Simulation summary

As measured, HfFe2 (Fd-3m) has a saturation moment per atom of 1.12 μB (4.2 K, saturation magnetization). C14 HfFe₂ was studied in GGA-PBE, where its total magnetic moment per atom equals 1.02 μB per atom.
Within r²SCAN+U, Sr4MnO5 in Pmn21 is found to have a highest magnetic moment on any atom of 3.97 Bohr magnetons, a magnetic polarization J of 0.00 T and a FM stabilisation energy against the most favourable competing order of -80 meV per magnetic atom.
cubic Ag1 Au1 Zr6 in Pm3̄ was studied in r2SCAN meta-GGA, where its shear modulus μ equals 46 GPa and its modulus of elasticity equals 121 GPa.
Within r²SCAN+U, Sr2TiMoO6 in I4/m is found to have a ρ of 5.57 g/cm3.